First-principles data

- MoVS<sub>2</sub>Se<sub>2</sub> (P3m1), at 1 GPa: r2SCAN+D3(BJ) lattice constant a 3.229 Å, lattice constant c 12.32 Å, density 5.508 g/cm³, mean distance to the nearest neighbour 2.416 Å, shortest distance from Se to its first shell of neighbours 2.480 Å, longest distance from Se to its first shell of neighbours 2.516 Å
- BSeF (Amm2): HSE06+D3 lattice constant a 3.172 Å, lattice constant b 6.956 Å, lattice constant c 5.674 Å, density 2.886 g/cm³, mean distance to the nearest neighbour 1.527 Å, mean distance from F to its nearest neighbour 1.314 Å
- YPd<sub>2</sub>In (P6<sub>3</sub>/mmc), at 9 GPa: DFT (r2SCAN) lattice constant a 4.486 Å, lattice constant c 8.638 Å, density 9.190 g/cm³, mean distance to the nearest neighbour 2.747 Å, mean distance from the In site to its 6 nearest neighbours 2.695 Å
- ordered Sn<sub>0.25</sub>Ge<sub>0.75</sub>S<sub>0.5</sub>Se<sub>0.5</sub> (R3m), -1.5% biaxial strain in the (0001) plane: DFT (PBEsol) lattice constant a 3.845 Å, lattice constant c 40.13 Å, density 5.416 g/cm³, mean distance to the nearest neighbour 2.641 Å, shortest distance from Se to its first shell of neighbours 2.644 Å, longest distance from Se to its first shell of neighbours 2.922 Å
- Hf<sub>3</sub>S<sub>4</sub>Se<sub>2</sub> (P3m1): r2SCAN+D3(BJ) lattice constant a 3.669 Å, lattice constant c 17.98 Å, density 6.509 g/cm³, mean distance to the nearest neighbour 2.569 Å
- CrRh<sub>4</sub> (I4/mmm): DFT (r2SCAN) lattice constant a 2.663 Å, lattice constant c 18.72 Å, density 11.59 g/cm³, mean distance to the nearest neighbour 2.596 Å
- CaRh3SnGe (P-6m2): DFT (PBEsol) lattice constant a 5.699 Å, lattice constant c 3.869 Å, density 8.241 g/cm³, mean distance to the nearest neighbour 2.643 Å
- AgCu<sub>8</sub> (I4/mmm), +0.8% biaxial strain in the (001) plane: DFT (r2SCAN) lattice constant a 2.666 Å, lattice constant c 30.84 Å, density 9.341 g/cm³, mean distance to the nearest neighbour 2.515 Å, shortest distance from Ag to its first shell of neighbours 2.666 Å, longest distance from Ag to its first shell of neighbours 2.734 Å
- B1 ScP: DFT (r2SCAN) lattice constant a 5.324 Å, density 3.341 g/cm³, mean distance to the nearest neighbour 2.662 Å, mean distance from Sc to its 6 nearest neighbours 2.662 Å [lab value: a = 5.312 Å (NaCl type), density = 3.28 g/cm³ (X-ray)]
- Sr<sub>2</sub>CN<sub>2</sub>ClBr (Cm): hybrid DFT (HSE06) lattice constant a 9.783 Å, lattice constant b 4.310 Å, lattice constant c 7.484 Å, density 3.508 g/cm³, mean distance to the nearest neighbour 2.152 Å, β of the conventional cell 97.26 °
- MnCo2Ge (Fm-3m), +0.8% uniaxial strain along [111]: DFT (r2SCAN) lattice constant a 5.694 Å, density 8.832 g/cm³, mean distance to the nearest neighbour 2.460 Å, shortest distance from Mn to its first shell of neighbours 2.461 Å, longest distance from Mn to its first shell of neighbours 2.479 Å, mean transverse strain -0.175 % [lab value: unstrained MnCo2Ge (Fm-3m): a = 5.749 Å]
- AuCrS2 (R-3m, no. 166), -1% biaxial strain in the (10-10) plane: hybrid DFT (HSE06) lattice constant a 3.574 Å, lattice constant c 21.07 Å, density 6.760 g/cm³, mean distance to the nearest neighbour 2.310 Å, shortest distance from Cr to its first shell of neighbours 2.389 Å, longest distance from Cr to its first shell of neighbours 2.399 Å [lab value: unstrained AuCrS2 (R-3m): a = 3.502, c = 21.531 Å (powder X-ray diffraction)]
- ZnMoN2 (P63/mmc): hybrid DFT (HSE06) lattice constant a 2.889 Å, lattice constant c 10.69 Å, density 8.137 g/cm³, mean distance to the nearest neighbour 2.118 Å, shortest distance from Zn to its first shell of neighbours 2.177 Å, longest distance from Zn to its first shell of neighbours 2.177 Å
- K<sub>2</sub>S<sub>2</sub>O<sub>5</sub> (P2<sub>1</sub>/m): hybrid DFT (HSE06) lattice constant a 6.995 Å, lattice constant b 6.194 Å, lattice constant c 7.719 Å, density 2.248 g/cm³, mean distance to the nearest neighbour 1.764 Å, β of the conventional cell 100.9 ° [lab value: a = 6.921, b = 6.16, c = 7.537 Å (single crystal, 298 K, single-crystal X-ray diffraction, on the paper's own axes), density = 2.34 g/cm³ (K0_1 type)]
- Cu<sub>2</sub>SnTe<sub>3</sub> (Imm2), +1.6% biaxial strain in the (001) plane: DFT (r2SCAN) lattice constant a 4.432 Å, lattice constant b 13.19 Å, lattice constant c 5.965 Å, density 5.985 g/cm³, mean distance to the nearest neighbour 2.623 Å, shortest distance from Te to its first shell of neighbours 2.584 Å [lab value: Cu2SnTe3 (Imm2): a = 4.274, b = 12.833 Å (powder XRD, on the paper's own axes); unstrained Cu2SnTe3 (phase not stated): density = 6.23 g/cm³ (directly measured, not X-ray)]
- α-Ga<sub>2</sub>O<sub>3</sub> (R-3c), +3% uniaxial strain along [1-100]: DFT (r2SCAN) lattice constant a 5.082 Å, lattice constant c 13.37 Å, density 6.382 g/cm³, mean distance to the nearest neighbour 1.919 Å, shortest distance from Ga to its first shell of neighbours 1.911 Å, longest distance from Ga to its first shell of neighbours 2.128 Å [lab value: unstrained Ga2O3 (R-3c): a = 4.982, c = 13.433 Å (powder); unstrained Ga2O3 (α, corundum, R-3c): density = 6.4666 g/cm³]
- Ca3SeC3 (Cmmm), +1.5% uniaxial strain along [010]: hybrid DFT (HSE06) lattice constant a 5.546 Å, lattice constant b 11.01 Å, lattice constant c 4.887 Å, density 2.619 g/cm³, mean distance to the nearest neighbour 2.009 Å, shortest distance from Se to its first shell of neighbours 2.773 Å
- Li<sub>2</sub>HgGeS<sub>2</sub>Se<sub>2</sub> (C2): DFT (r2SCAN) lattice constant a 12.60 Å, lattice constant b 5.694 Å, lattice constant c 5.684 Å, density 4.622 g/cm³, mean distance to the nearest neighbour 2.353 Å, β of the conventional cell 116.2 °
- Sc3VO4Br4 (Fmm2), at 3 GPa: r2SCAN+D3(BJ) lattice constant a 6.971 Å, lattice constant b 7.709 Å, lattice constant c 16.37 Å, density 4.300 g/cm³, mean distance to the nearest neighbour 2.198 Å, shortest distance from V to its first shell of neighbours 1.971 Å
- Ba<sub>2</sub>Fe<sub>2</sub>OS<sub>2</sub>F<sub>2</sub> (I4/mmm): DFT (r2SCAN) lattice constant a 4.104 Å, lattice constant c 19.23 Å, density 5.171 g/cm³, mean distance to the nearest neighbour 2.429 Å [lab value: a = 4.124, c = 19.088 Å (diffraction)]
- ordered Mg<sub>0.5</sub>Zn<sub>0.5</sub>Se (P-4m2), +0.75% biaxial strain in the (001) plane: DFT (r2SCAN) lattice constant a 4.125 Å, lattice constant c 5.775 Å, density 4.185 g/cm³, mean distance to the nearest neighbour 2.498 Å, shortest distance from Mg to its first shell of neighbours 2.558 Å, longest distance from Mg to its first shell of neighbours 2.558 Å
- M'-YTaO<sub>4</sub>, -1% biaxial strain in the (010) plane: DFT (r2SCAN) lattice constant a 5.064 Å, lattice constant b 5.513 Å, lattice constant c 5.252 Å, density 7.610 g/cm³, mean distance to the nearest neighbour 1.967 Å, shortest distance from Ta to its first shell of neighbours 1.864 Å [lab value: YTaO4 (M' monoclinic, P2/c): density = 7.55 g/cm³ (lightly doped phosphor); YTaO4 (P2/c): a = 5.11, c = 5.292 Å (XRD, on the paper's own axes)]
- Na<sub>2</sub>TlPO<sub>4</sub> (I-42m): hybrid DFT (HSE06) lattice constant a 5.620 Å, lattice constant c 7.487 Å, density 4.850 g/cm³, mean distance to the nearest neighbour 1.907 Å
- As<sub>2</sub>SSe<sub>2</sub> (R-3m): r2SCAN+D3(BJ) lattice constant a 3.710 Å, lattice constant c 27.71 Å, density 5.127 g/cm³, mean distance to the nearest neighbour 2.618 Å, shortest distance from Se to its first shell of neighbours 2.599 Å, longest distance from Se to its first shell of neighbours 2.599 Å
- Ru<sub>2</sub>NiAl<sub>3</sub> (P-3m1), +1.5% biaxial strain in the (0001) plane: DFT (r2SCAN) lattice constant a 4.228 Å, lattice constant c 5.040 Å, density 7.275 g/cm³, mean distance to the nearest neighbour 2.506 Å, shortest distance from Ni to its first shell of neighbours 2.520 Å, longest distance from Ni to its first shell of neighbours 2.588 Å
- GaN (Cmc2<sub>1</sub>): DFT (r2SCAN) lattice constant a 3.189 Å, lattice constant b 5.523 Å, lattice constant c 5.194 Å, density 6.080 g/cm³, mean distance to the nearest neighbour 1.949 Å, mean distance from N to its 4 nearest neighbours 1.951 Å [lab value: GaN (wurtzite, P63mc): density = 6.15 g/cm³]
- PtSSe (P2/m): r2SCAN+D3(BJ) lattice constant a 5.247 Å, lattice constant b 3.628 Å, lattice constant c 6.288 Å, density 8.493 g/cm³, mean distance to the nearest neighbour 2.426 Å, mean distance from S to its 3 nearest neighbours 2.392 Å
- MoN<sub>2</sub> (P-6m2), at 10 GPa: DFT (r2SCAN) lattice constant a 2.876 Å, lattice constant c 3.862 Å, density 7.440 g/cm³, mean distance to the nearest neighbour 1.613 Å, shortest distance from N to its first shell of neighbours 1.383 Å, longest distance from N to its first shell of neighbours 1.383 Å
- Pd<sub>3</sub>S (Cmcm): DFT (PBEsol) lattice constant a 7.322 Å, lattice constant b 5.340 Å, lattice constant c 6.201 Å, density 9.623 g/cm³, mean distance to the nearest neighbour 2.301 Å [lab value: Pd3S (Ama2): density = 9.57 g/cm³ (single crystal, calculated from measured cell, X-ray)]
- NaInH4 (Cmcm): DFT (r2SCAN) lattice constant a 7.322 Å, lattice constant b 6.773 Å, lattice constant c 7.231 Å, density 2.627 g/cm³, mean distance to the nearest neighbour 1.849 Å, mean distance from In to its 4 nearest neighbours 1.768 Å
- ordered Ba<sub>0.25</sub>Sr<sub>0.75</sub>O (Pm-3m), at 4 GPa: DFT (r2SCAN) lattice constant a 5.205 Å, density 5.467 g/cm³, mean distance to the nearest neighbour 2.602 Å, shortest distance from Sr to its first shell of neighbours 2.602 Å, longest distance from Sr to its first shell of neighbours 2.602 Å, change in volume -4.066 %
- Zr<sub>2</sub>VB<sub>4</sub> (Immm): DFT (r2SCAN) lattice constant a 3.122 Å, lattice constant b 3.353 Å, lattice constant c 14.76 Å, density 5.946 g/cm³, mean distance to the nearest neighbour 2.039 Å, shortest distance from B to its first shell of neighbours 1.726 Å